{"compound": "lanthanum indium tin germanide (La₄InSnGe₄)", "space_group": "P4/m, no. 83", "method": "hybrid DFT (HSE06)", "remark": "doubtful: it includes the strain energy of another functional's geometry", "formation energy [eV per atom]": -0.89}
{"compound": "rutile-type IrO₂", "system": "Ir-site Se, 25% Se doping", "method": "r2SCAN+SOC", "density of states within about 0.4 eV of the Fermi level [states/eV per atom]": 0.409}
{"compound": "Fe-Ni-Al compound FeNi₆Al", "space_group": "P4/mmm, no. 123", "method": "DFT (LDA)", "net magnetic moment [μB per atom]": 0.65}
{"compound": "cobalt zirconium silicide (Co₂ZrSi₂)", "space_group": "I4/mmm, no. 139", "system": "Zr-site Zn, 1 in every 5 substituted", "method": "r2SCAN+rVV10", "substitution energy [eV]": 4.05}
{"compound": "V-Cr-Ni compound V₅Cr₄Ni", "space_group": "P4/mmm, no. 123", "system": "(110)-oriented surface, 6.1 Å thick layer", "method": "BLYP", "work function [eV]": 4.05}
{"compound": "lanthanum rhodium palladium phosphide (LaRhPdP₂)", "space_group": "P4/nmm, no. 129", "system": "(100)-oriented surface, 8.4 Å thick layer", "method": "hybrid DFT (HSE06)", "work function [eV]": 4.10}
{"compound": "α-ZrNCl", "space_group": "Pmmn", "system": "sheet, 3 layers", "method": "DFT (LDA)", "mean electron effective mass [electron masses]": 0.32}
{"compound": "GdHg", "space_group": "Pm-3m", "method": "DFT (PBEsol)", "volume [Å³ per atom]": 25.1, "observed": "volume 25.72 Å³/atom (diffraction)"}
{"compound": "Pd-Cu compound PdCu₂", "space_group": "I4/mmm, no. 139", "system": "(001)-oriented surface, 8.9 Å thick layer", "method": "hybrid DFT (HSE06)", "density of states within about 0.2 eV of the Fermi level [states/eV per atom]": 0.227}
{"compound": "ordered GeS₀.₂₅Te₀.₇₅", "space_group": "Cm, no. 8", "system": "neutral Te monovacancy (site 1 of 4), 32-atom supercell, elemental reference states", "method": "r2SCAN+rVV10", "formation energy [eV]": 1.98}
{"compound": "Ca-Mg-Ga compound Ca₂Mg₃Ga", "space_group": "R-3m, no. 166", "system": "neutral Mg monovacancy, supercell size: 24 atoms", "method": "hybrid DFT (HSE06)", "density of states within about 0.4 eV of the Fermi level [states/eV per atom]": 0.517}
{"compound": "lead tin magnesium selenide (PbSnMgSe₃)", "space_group": "C2, no. 5", "method": "TPSS", "theoretical band gap [eV]": 0.37}
{"compound": "AsO₂", "system": "O-site P (site 1 of 3) in a sheet, 1 in every 16 substituted", "method": "DFT (r2SCAN)", "net spin moment of the cell [μB]": 1, "largest spin moment on one atom [μB]": 0.379}
{"compound": "W-Al compound W₅Al", "space_group": "C2/m, no. 12", "method": "DFT (PBEsol)", "density of states within about 0.4 eV of the Fermi level [states/eV per atom]": 0.543, "shear modulus (Hill average) [GPa]": 127.7, "Young's modulus (Hill average) [GPa]": 331.4, "highest zone-centre vibration of the computed cell [cm⁻¹]": 323.0, "Poisson's ratio (Hill average)": 0.297, "longitudinal speed of sound in a polycrystal [km/s]": 5.122}
{"compound": "Sr2Rh4PdSb3", "space_group": "P-4m2", "method": "DFT (PBEsol)", "density of states within about 0.4 eV of the Fermi level [states/eV per atom]": 0.703}
{"compound": "Ti₃C₂Si MAX phase", "system": "C-site B, 1 in every 16 substituted", "method": "DFT (r2SCAN)", "density of states within about 0.4 eV of the Fermi level [states/eV per atom]": 0.291}
{"compound": "BeGeN₂", "system": "(110)-oriented film, thickness t ≈ 7 Å (ordered-cell indices), Cd substitution at the outermost Be sites", "method": "DFT (r2SCAN)", "ionization potential [eV]": 4.18}
{"compound": "lithium magnesium cobalt nitride (Li₂MgCoN₂)", "space_group": "R3m, no. 160", "method": "AM05", "remark": "not the ground state", "volume [Å³ per atom]": 9.3}
{"compound": "cesium rubidium rhodium oxide (CsRb₃RhO₄)", "space_group": "Cm, no. 8", "method": "DFT (PBEsol)", "onset of strong absorption (10 per μm) [eV]": 1.792, "reflectance at 589 nm [%]": 32.58, "refractive index at 589 nm": 2.189, "extinction coefficient at 589 nm": 1.678, "refractive index at 193 nm": 1.587, "extinction coefficient at 193 nm": 1.293}
{"compound": "YV6Sn6", "space_group": "P6/mmm", "system": "Ga substituting for Sn (6-fold site), 1 in 18", "method": "vdW-DF2", "density of states within about 0.4 eV of the Fermi level [states/eV per atom]": 0.688}
{"compound": "Bi₂S₂Se", "system": "two-dimensional (2D) nanosheet", "method": "DFT (PBEsol)", "electron affinity [eV]": 5.35}
{"compound": "Mn-Fe-Ni compound MnFe₃Ni₂", "space_group": "C2/m, no. 12", "system": "(001)-oriented surface, 15.6 Å thick layer", "method": "DFT (r2SCAN)", "remark": "doubtful", "work function [eV]": 4.58}
{"compound": "K-Na-Bi compound K₂NaBi", "space_group": "P6₃/mmc, no. 194", "system": "neutral Bi monovacancy, supercell size: 32 atoms", "method": "DFT (r2SCAN)", "mean outward shift of the defect site's first shell of neighbours [Å]": 0.081, "largest shift of a host atom [Å]": 0.152}
{"compound": "Nb-V-Mo compound Nb₄V₂Mo₃", "space_group": "P-3m1, no. 164", "system": "(11-20)-oriented surface, 4.5 Å thick layer", "method": "DFT (r2SCAN)", "work function [eV]": 4.47}
{"compound": "Ti₂TeSe₆", "space_group": "C2/m, no. 12", "method": "rVV10", "remark": "without LO-TO splitting", "highest zone-center phonon frequency [cm⁻¹]": 264}
{"compound": "Hf2CoNi3Si4", "space_group": "P-4m2", "method": "DFT (r2SCAN)", "density of states within about 0.4 eV of the Fermi level [states/eV per atom]": 0.464, "spin polarisation near the Fermi level [%]": 4.53, "largest spin moment on one atom [μB]": 0.897}
{"compound": "tantalum sulfide (Ta₂S)", "space_group": "P4/nmm, no. 129", "system": "two-dimensional (2D) nanosheet, 2-layer", "method": "HSE06+D3(BJ)", "density of states within about 0.2 eV of the Fermi level [states/eV per atom]": 0.470}
{"compound": "calcium copper antimonide (CaCuSb)", "space_group": "P6₃/mmc, no. 194", "system": "Ca-site Bi, 1 in every 8 substituted", "method": "DFT (r2SCAN)", "density of states within about 0.4 eV of the Fermi level [states/eV per atom]": 0.229}
{"compound": "silver chromium aluminum sulfide (AgCr₄AlS₈)", "space_group": "F-43m, no. 216", "system": "neutral Ag self-interstitial, supercell size: 28 atoms", "method": "DFT (PBEsol)", "remark": "not the ground state; doubtful: the moment doesn't fit the electron count, so bands are partly filled on this k-mesh", "net spin moment of the cell [μB]": 23.89, "largest spin moment on one atom [μB]": 2.754}
{"compound": "Ir-Co-Ni compound IrCo₅Ni₄", "space_group": "P3m1, no. 156", "method": "optB88-vdW", "density of states within about 0.4 eV of the Fermi level [states/eV per atom]": 1.254, "spin polarisation near the Fermi level [%]": -49.86, "largest spin moment on one atom [μB]": 1.657}
{"compound": "cadmium zinc sulfide (CdZn₆S₇)", "space_group": "R3m, no. 160", "system": "S-site P (site 4 of 7), 1 in every 21 substituted", "method": "hybrid DFT (HSE06)", "theoretical widest gap near the Fermi level [eV]": 2.618, "theoretical gap between filled and empty levels [eV]": 0.000}
{"compound": "CoPTe", "space_group": "Pmn2₁, no. 31", "method": "PBEsol+DMFT", "largest lasting moment of a d shell in the paramagnet [μB]": 0.039, "largest instantaneous moment of a d shell [μB]": 1.323, "mass enhancement of the quasiparticles": 1.167}